Computed values

LaLu3S6 (P21/m) was studied in r²SCAN, where its hydrostatic pressure coefficient of the energy gap equals -39.3 meV/GPa, its calculated change in band gap per unit volumetric strain equals 3.08 eV, its calculated a_V (lowest direct gap) equals 3.08 eV and its incompressibility K equals 78.5 GPa.
Within r²SCAN, Al3BN4 (Cm) is found to have a hydrostatic pressure coefficient of the energy gap of 28.1 meV/GPa, a calculated change in band gap per unit volumetric strain of -6.46 eV, a calculated a_V (lowest direct gap) of -6.46 eV and an incompressibility K of 230 GPa.
MnWN2 (Pbcm) was studied in r²SCAN, where its hydrostatic pressure coefficient of the energy gap equals 7.2 meV/GPa, its calculated change in band gap per unit volumetric strain equals -1.91 eV, its calculated a_V (lowest direct gap) equals 2.38 eV, its d(log moment)/d(log volume) equals 0.39 and its incompressibility K equals 267 GPa.
Within r²SCAN+rVV10, Na2AgSb (Cmcm) is found to have a hydrostatic pressure coefficient of the energy gap of -25.8 meV/GPa, a calculated change in band gap per unit volumetric strain of 0.72 eV, a calculated a_V (lowest direct gap) of 0.31 eV and an incompressibility K of 28.0 GPa.
the silver bismuth oxide AgBiO2 (P21/m) was studied in r²SCAN+rVV10, where its hydrostatic pressure coefficient of the energy gap equals -44.1 meV/GPa, its calculated change in band gap per unit volumetric strain equals 2.25 eV, its calculated a_V (lowest direct gap) equals 1.60 eV and its incompressibility K equals 51.1 GPa.
Within r²SCAN, descloizite (lead zinc vanadate hydroxide) is found to have a hydrostatic pressure coefficient of the energy gap of -35.3 meV/GPa, a calculated change in band gap per unit volumetric strain of 3.02 eV, a calculated a_V (lowest direct gap) of 3.02 eV and an incompressibility K of 85.5 GPa.
the zinc indium fluoride ZnIn2F4 (I4/mmm) was studied in r²SCAN, where its hydrostatic pressure coefficient of the energy gap equals -125 meV/GPa, its calculated change in band gap per unit volumetric strain equals 3.63 eV, its calculated a_V (lowest direct gap) equals 3.41 eV and its incompressibility K equals 28.9 GPa.
Within r²SCAN+rVV10, SeOF2 (selenium oxydifluoride) (Pca21) is found to have a hydrostatic pressure coefficient of the energy gap of -167 meV/GPa, a calculated change in band gap per unit volumetric strain of 2.61 eV, a calculated a_V (lowest direct gap) of 2.61 eV and an incompressibility K of 15.6 GPa.
Within r²SCAN, NiC2N4H2 (Pnnm) is found to have a hydrostatic pressure coefficient of the energy gap of -22.6 meV/GPa, a calculated change in band gap per unit volumetric strain of 0.81 eV, a calculated a_V (lowest direct gap) of 1.02 eV, a d(log moment)/d(log volume) of 0.03 and an incompressibility K of 35.9 GPa.
Within r²SCAN+rVV10, BaCuSiTe3 (Pc) is found to have a hydrostatic pressure coefficient of the energy gap of -91.2 meV/GPa, a calculated change in band gap per unit volumetric strain of 2.49 eV, a calculated a_V (lowest direct gap) of 1.57 eV and an incompressibility K of 27.3 GPa.
Within r²SCAN, Eu2SiS4 (europium thiosilicate) (P21/m) is found to have a hydrostatic pressure coefficient of the energy gap of -52.2 meV/GPa, a calculated change in band gap per unit volumetric strain of 2.08 eV, a calculated a_V (lowest direct gap) of 1.85 eV, a d(log moment)/d(log volume) of 0.01 and an incompressibility K of 40.0 GPa.
Within r²SCAN, α-zirconium tungstate is found to have a hydrostatic pressure coefficient of the energy gap of 17.1 meV/GPa, a calculated change in band gap per unit volumetric strain of -1.71 eV, a calculated a_V (lowest direct gap) of -1.81 eV and an incompressibility K of 99.9 GPa. When it is measured, the bulk modulus is 74.5 GPa (alpha, cubic, 300 K, resonant ultrasound).
Within r²SCAN+rVV10, C4H8Br4STe (P-1) is found to have a hydrostatic pressure coefficient of the energy gap of -129 meV/GPa, a calculated change in band gap per unit volumetric strain of 1.40 eV, a calculated a_V (lowest direct gap) of 1.44 eV and an incompressibility K of 10.9 GPa.
Within r²SCAN+rVV10, C14H26N4 (P-1) is found to have a hydrostatic pressure coefficient of the energy gap of -61.2 meV/GPa, a calculated change in band gap per unit volumetric strain of 0.69 eV, a calculated a_V (lowest direct gap) of 0.51 eV and an incompressibility K of 11.3 GPa.
Within r²SCAN+rVV10, AgFe2GaTe4 (I-42m) is found to have a hydrostatic pressure coefficient of the energy gap of -25.8 meV/GPa, a calculated change in band gap per unit volumetric strain of 1.28 eV, a calculated a_V (lowest direct gap) of 0.94 eV, a d(log moment)/d(log volume) of 0.35 and an incompressibility K of 49.5 GPa.
Na6Ge2S7 (C2/c) was studied in r²SCAN, where its hydrostatic pressure coefficient of the energy gap equals 85.6 meV/GPa, its calculated change in band gap per unit volumetric strain equals -2.23 eV, its calculated a_V (lowest direct gap) equals -2.00 eV and its incompressibility K equals 26.1 GPa.
CdIn2GeN4 (I-42m) was studied in r²SCAN, where its hydrostatic pressure coefficient of the energy gap equals 25.2 meV/GPa, its calculated change in band gap per unit volumetric strain equals -3.78 eV, its calculated a_V (lowest direct gap) equals -3.78 eV and its incompressibility K equals 150 GPa.
the rubidium selenide Rb2Se3 (Cmc21) was studied in r²SCAN+rVV10, where its hydrostatic pressure coefficient of the energy gap equals -1.6 meV/GPa, its calculated change in band gap per unit volumetric strain equals 0.03 eV, its calculated a_V (lowest direct gap) equals -0.19 eV and its incompressibility K equals 17.4 GPa.
Within r²SCAN+rVV10, OsO2F3 (Pc) is found to have a hydrostatic pressure coefficient of the energy gap of 9.7 meV/GPa, a calculated change in band gap per unit volumetric strain of -0.22 eV, a calculated a_V (lowest direct gap) of -0.22 eV and an incompressibility K of 22.3 GPa.
Ag3Mg2SbO6 (P3112) was studied in r²SCAN, where its hydrostatic pressure coefficient of the energy gap equals 17.0 meV/GPa, its calculated change in band gap per unit volumetric strain equals -1.98 eV, its calculated a_V (lowest direct gap) equals -2.20 eV and its incompressibility K equals 117 GPa.
NaNdFeWO6 (P21) was studied in r²SCAN+U (remark: 4f levels left out; 4f moments left out), where its hydrostatic pressure coefficient of the energy gap equals -28.2 meV/GPa, its calculated change in band gap per unit volumetric strain equals 3.74 eV, its d(log moment)/d(log volume) equals 0.02 and its incompressibility K equals 133 GPa.
Gd3TaO7 (Cmcm) was studied in r²SCAN, where its hydrostatic pressure coefficient of the energy gap equals -14.2 meV/GPa, its calculated change in band gap per unit volumetric strain equals 2.04 eV, its calculated a_V (lowest direct gap) equals 3.04 eV, its d(log moment)/d(log volume) equals 0.02 and its incompressibility K equals 144 GPa.
Within r²SCAN+rVV10, CsTlWS4 (P21/m) is found to have a hydrostatic pressure coefficient of the energy gap of -69.3 meV/GPa, a calculated change in band gap per unit volumetric strain of 1.35 eV, a calculated a_V (lowest direct gap) of 0.88 eV and an incompressibility K of 19.5 GPa.
the cesium zinc fluoride Cs4Zn3F10 (Cmce) was studied in r²SCAN, where its hydrostatic pressure coefficient of the energy gap equals 92.0 meV/GPa, its calculated change in band gap per unit volumetric strain equals -3.55 eV, its calculated a_V (lowest direct gap) equals -3.63 eV and its incompressibility K equals 38.6 GPa.